Computed values

Formula	Symmetry	Case	Functional	Theoretical Eg [eV]	experiment
LaLuAl₂O₆	P-3m1, trigonal	+1.5% equibiaxial strain in (11-20)	HSE06@PBE	5.11	-
ordered PbSe₀.₅S₀.₅	-	freestanding sheet	rev-vdW-DF2	1.32	-
ordered Cd₀.₅Mg₀.₅S₀.₅Se₀.₅	P3m1, trigonal	+1% axial strain in the [1-100] direction	DFT-LDA	1.24	-
HfNbCN	P4/mmm, tetragonal	+1% equibiaxial strain in (001)	DFT (PBE)	0.00	-
TiNb₃Ru₈Al₄	R-3m, rhombohedral	-	DFT (PBE)	0.00	-
CaCH₂O₃Cl	C2/m, monoclinic	-	DFT (PBE)	3.52	-
Ba₂Bi₂O₂Se₃	C2/m, monoclinic	-	DFT (PBE)	1.28	-
wurtzite InP	P63mc	-	HSE06@PBE	1.42	InP (P63mc): band gap 1.42 eV (nanostructure, 300 K, photoluminescence)